DFT results

Calculations on trigonal ordered Ga$_{0.5}$Al$_{0.5}$P (11$\bar{2}$0) (space group P3m1) (t$_{film}$ = 3.9 Å) with HSE06@PBE yield an ionization energy of 6.37 eV.

Calculations on tetragonal Ga$_3$Zr (1 0 0) (space group I4/mmm) (t$_{film}$ = 5.8 Å) with GGA-PBEsol yield a surface energy of 1.70 J/m2.

With r²SCAN, we obtain for MgIn2HfO6 (space group P-3m1) a lattice constant a of 3.481 Å and a lattice constant c of 12.07 Å.

Calculations on a substitutional F impurity at the N site (next to 6 Zr) in triclinic Zr$_4$Hf$_3$N$_7$ (space group P$\bar{1}$) (1/14 substitution) with r²SCAN yield a density of states within about 0.4 eV of the Fermi level of 0.310 states/eV per atom.

With GGA-PBE, we obtain for a substitutional Ti impurity at the W site in orthorhombic WGe$_2$ (space group Immm) ((100)-oriented, in-plane biaxial strain of +0.8%, 1 of 9 sites doped) a lattice constant a of 3.330 Å, a lattice constant b of 3.370 Å, a lattice constant c of 8.357 Å, a mean distance from the doped site to its 10 nearest neighbours of 2.752 Å and a change in volume per atom of 0.120 %.

As measured, InTlSe2 (I4/mcm) has a = 8.075 Å. Calculations on tetragonal InTlSe$_2$ (space group I4/mcm) with r²SCAN yield a lattice constant a of 8.179 Å and a lattice constant c of 6.906 Å.

With GGA-PBE, we obtain for a substitutional O impurity at the C site in cubic TaC (1/16 substitution) a density of states within about 0.4 eV of the Fermi level of 0.305 states/eV per atom.

Calculations on rhombohedral ordered PtP$_{1.75}$Sb$_{0.25}$ (space group R3) with RPBE yield a calculated widest gap near the Fermi level of 0.753 eV and a calculated gap between filled and empty levels of 0.753 eV.